Simulation summary

Crystal; Symmetry; System; experiment; Functional; Remark; Result
P₂Te₂S; -; atomically thin sheet; -; PBE+rVV10L; -; ionization potential 4.57 eV
copper dialuminide; No. 225; constrained to the AuAl₂ lattice; -; EAM (force field); -; "C11 21.08 GPa; C12 34.85 GPa; C44 -27.35 GPa"
Mo₂NbZrN₄; No. 10; -; -; r²SCAN; -; cell volume per atom 10.7 Å³ per atom
Zn2In2O5; P63/mmc; -; -; GGA-PBEsol; doubtful: it includes the strain energy of another functional's geometry; formation energy per atom -1.47 eV atom⁻¹
LiF; Fm-3m; -0.5% uniaxial strain along [001]; unstrained LiF (Fm-3m): volume = 8.17 Å³/atom (diffraction); r²SCAN; -; cell volume per atom 8.1 Å³ per atom
Nb₂Se₂STe; -; atomically thin sheet, constrained to the Mo₂Se₂STe lattice; -; GGA-PBE; doubtful; vacuum work function 4.76 eV
thallium fluorosilicate; No. 225; (111)-plane biaxial strain: -1%; -; GGA-PBEsol; -; "energy relative to the unstrained structure 0.351 meV per atom; mean in-plane normal stress in the tension-positive convention -0.277 GPa"
manganese(IV) oxide; No. 205; antiferromagnetic order between adjacent (001) planes; MnO2 (pyrolusite (beta, rutile type), P42/mnm): density = 5 g/cm³ (approximate value); GGA-PBEsol; -; "mass density 5.777 g/cm3; average nearest-neighbour interatomic distance 1.887 Å"
Sn₂CuAu; No. 164; -; -; PET-OMat-S (machine-learned potential); -; wavenumber of the lowest-lying optical phonon at the Brillouin zone centre (negative if imaginary) 75.48 cm⁻¹
barium aluminum tantalate; No. 123; -; -; GGA-PBE; -; formation energy per atom -2.98 eV atom⁻¹
GaBiO₃; No. 194; -; -; RPBE; -; calculated Eg 1.51 eV
RbMnVO4; R-3; -; -; PBE+U; -; formation energy per atom -2.34 eV atom⁻¹
ZrS2; -; sheet; -; GFN1-xTB (tight binding); -; calculated minimum direct band gap 1.127 eV
In₂NiAg; No. 25; under 16 GPa; -; LDA; -; "DOS near EF (about ±0.2 eV) 0.363 states/eV per atom; mean carrier speed at the Fermi energy 7.564 10⁵ m/s"
GaInPSb; No. 156; (0001)-plane biaxial strain: +1.6%; -; PBE+D2; -; "DOS near EF (about ±0.2 eV) 0.155 states/eV per atom; mean carrier speed at the Fermi energy 3.324 10⁵ m/s"
hexagonal NiMnGe; No. 194; (0001)-plane biaxial strain: -3%; -; SevenNet-l3i5 (machine-learned potential); -; cell volume per atom 12.2 Å³ per atom